## γ-Ta5Si3, +2% biaxial strain in the (0001) plane
DFT (PBE) results
volume: 16.6 Å³/atom
measured: unstrained Ta5Si3 (I4/mcm): volume 15.76 Å³/atom (diffraction)

## InVP2Br2 in No. 187, -0.5% biaxial strain in the (0001) plane
DFT-LDA results
density of states within about 0.2 eV of the Fermi level: 0.569 states/eV per atom
energy relative to the unstrained cell: 0.469 meV/atom
mean in-plane stress, positive in tension: -0.687 GPa